rigid-ion Morse (force field) predicts that Sr2ZrSnO6 [I4/m] (+0.75% biaxial strain in the (100) plane) has a volume of 13.9 Å³/atom.
DFT (PBE) predicts that TaNb₂N₃ [No. 38] (uniaxially strained by +2% along [100]) has a volume of 10.9 Å³/atom.
In the lab, BaTiO3 (Pm-3m) at ambient pressure shows a volume of 12.87 Å³/atom (diffraction). PET-OMat-S (machine-learned potential) gives cubic perovskite barium titanate (under 4.5 GPa) a volume of 12.8 Å³/atom.
rigid-ion Morse (force field) predicts that BaCaTi2O6 [P4/mmm] has a volume of 12.1 Å³/atom.
DFT (PBE) predicts that TaRu₂Al [No. 123] has a volume of 14.8 Å³/atom.
DFT (PBEsol) gives TiMo₃N₄ [No. 10] a volume of 9.7 Å³/atom.
DFT (PBE) predicts that Hf2ZrSnSe8 [R3m] has a volume of 24.9 Å³/atom.
MACE-MPA-0+D3(BJ) (machine-learned potential) gives Ba₃ZrTi₂O₉ [No. 99] (uniaxially strained by -1% along [001]) a volume of 13.6 Å³/atom.
PBE+rVV10L predicts that LiLu₄AlS₈ [No. 216] has a volume of 22.5 Å³/atom.
Experiment gives unstrained BaZrO3 (Pm-3m) a volume of 14.73 Å³/atom (diffraction). DFT-LDA gives cubic barium zirconate (uniaxially strained by -1.2% along [111]) a volume of 14.3 Å³/atom.
When BaFI (P4/nmm) is measured, the volume is 28.74 Å³/atom (diffraction). optB88-vdW predicts that PbFCl-type BaFI has a volume of 29.2 Å³/atom.
Experiment gives unstrained WSi2 (I4/mmm) a volume of 13.48 Å³/atom (diffraction). DFT (PBEsol) gives hexagonal WSi2 [P6222] (+2% biaxial strain in the (11-20) plane) a volume of 13.7 Å³/atom.
PBE+D3 predicts that Ga₃Al₂P₂Sb₃ [No. 160] has a volume of 25.7 Å³/atom.
DFT (PBE) gives HfTiVN₃ [No. 156] (remark: doubtful) a volume of 10.1 Å³/atom.
DFT (PBEsol) predicts that Hf₄GaAlC₂ [No. 187] has a volume of 16.1 Å³/atom.
In the lab, Pd (Fm-3m) shows a volume of 14.71 Å³/atom (diffraction). DFT (PBEsol) gives palladium (Pd) a volume of 14.6 Å³/atom.
DFT-LDA gives bismuth selenobromide (BiSeBr) [No. 62] (uniaxially strained by +0.8% along [100]) a volume of 28.4 Å³/atom.
DFT (PBE) predicts that ordered Sc₀.₈Ga₀.₂N [No. 12] has a volume of 11.2 Å³/atom.
EAM (force field) gives CoNi4Cu5 [P-6m2] (at 20 GPa) a volume of 10.3 Å³/atom.
SevenNet-l3i5 (machine-learned potential) gives Cu₃PdN [No. 221] (under biaxial strain of -1.5% in the (110) plane) a volume of 11.5 Å³/atom.
MACE-MPA-0 (machine-learned potential) predicts that Ge₅Si [No. 156] (under biaxial strain of +2.25% in the (112̄0) plane) has a volume of 23.5 Å³/atom.
SevenNet-l3i5 (machine-learned potential) predicts that Sr₂CaTi₃O₉ [No. 123] has a volume of 12.1 Å³/atom.
DFT-LDA predicts that Ba₂LaSbO₆ [No. 148] (under biaxial strain of -1% in the (0001) plane) has a volume of 15.4 Å³/atom.
r2SCAN meta-GGA predicts that Cs₆OBr₄ [No. 167] has a volume of 43.6 Å³/atom.
PBE+U gives Ag₂FeO₂F [No. 12] a volume of 12.9 Å³/atom.
DFT (PBEsol) gives W4Cr [R-3m] (-3% biaxial strain in the (11-20) plane) a volume of 14.4 Å³/atom.
DFT (PBEsol) predicts that K2CuAs [Cmcm] (at 1.5 GPa) has a volume of 25.6 Å³/atom.
DFT (PBEsol) predicts that HfTi₂V₂N₅ [No. 166] (uniaxially strained by -1.6% along [0001]) has a volume of 9.3 Å³/atom.
DFT (PBEsol) predicts that Hg5STe4 [R3m] has a volume of 32.7 Å³/atom.
r2SCAN meta-GGA predicts that ordered Ta₀.₅Nb₀.₅As [No. 44] (under biaxial strain of +0.8% in the (100) plane) has a volume of 17.6 Å³/atom.
DFT (PBE) gives TiWO₅ [No. 31] (under biaxial strain of +0.75% in the (100) plane) a volume of 13.7 Å³/atom.
When MgO (Fm-3m) is measured, the volume is 9.35 Å³/atom (300 K, diffraction). DFT (PBEsol) gives wurtzite magnesium oxide [No. 186] a volume of 11.8 Å³/atom.